According to SevenNet-l3i5 (machine-learned potential), cobalt monogermanide in Pm-3m has a volume of 12.3 Å³/atom.

According to GGA-PBE, Ba2ZnReO6 in Fm-3m has a volume of 13.7 Å³/atom.

At the GGA-PBEsol level, wurtzite cadmium sulfide shows a volume of 24.8 Å³/atom. As measured, it has a volume of 25.12 Å³/atom (diffraction).

According to GGA-PBEsol, SrAl2HfO6 in R32 (at 1.5 GPa) has a volume of 10.1 Å³/atom.

According to GGA-PBE, Ba2SnTiO6 in Pmm2 has a volume of 13.9 Å³/atom.

At the MACE-MPA-0 (machine-learned potential) level, Ta2NbN3 in Cm (ε_biax = -1.6% in the (001) plane) shows a volume of 10.7 Å³/atom.

According to PBE+U, CuNi2O4 in Fd-3m has a volume of 10.2 Å³/atom.

According to GFN1-xTB (tight binding), TaSi5C6 in P3m1 has a volume of 11.7 Å³/atom.

According to PET-OMAD-S (machine-learned potential), ordered Sc0.5In0.5N in P3m1 (ε_biax = -1% in the (0001) plane) has a volume of 14.6 Å³/atom.

According to GGA-PBE, Fe3CoPt3Ni5 in Pmm2 has a volume of 12.5 Å³/atom.

At the GGA-PBEsol level, Ga2Al2NSb3 in Pm shows a volume of 23.6 Å³/atom.

According to vdW-DF-cx, Ge3Ga2Te6 in R3m (ε_biax = +1% in the (0001) plane) has a volume of 27.8 Å³/atom.

At the GGA-PBEsol level, rock-salt scandium nitride shows a volume of 11.1 Å³/atom. In the lab, it shows a volume of 11.39 Å³/atom (diffraction).

According to PBE+D3(BJ), InB7N8 in Amm2 has a volume of 10.0 Å³/atom.

According to GGA-PBEsol, Pb2SbVO6 in Amm2 (remark: doubtful: the run may have ended in a false, metastable or unconverged electronic or spin state) has a volume of 12.9 Å³/atom.

At the PET-OMat-S (machine-learned potential) level, Y4GaAlSb6 in Pm shows a volume of 29.9 Å³/atom.